compound	symmetry	method	V/N [Å^3/atom]	measured
TeO2	P21/c	r²SCAN	17	TeO2 (P41212): volume = 14.70 Å³/atom (diffraction)
Be6B2Se9	P31m	r²SCAN	17	-
SrCuScTe3	Cmcm	HSEsol	27	-
BaO	Cmcm	r²SCAN	22	-
Cs2CrTiCl6	C2/m	r²SCAN+U+rVV10	28	-
La2Pt3Pb2Bi2	P3m1	r²SCAN+rVV10	27	-
ordered GeSe0.5S0.5	Pmc21	r²SCAN+rVV10	22	-
NiAsS	Pca21	GGA-PBE	15	NiAsS (P213): volume = 15.34 Å³/atom (diffraction)
BaMg2F6	P4/mmm	r²SCAN	14	-
Tl8Sb3S9	Cm	r²SCAN+rVV10	28	-
NaOsWO6	P21/m	r²SCAN+rVV10	12	-
K3Fe2S4	P21/m	r²SCAN	26	-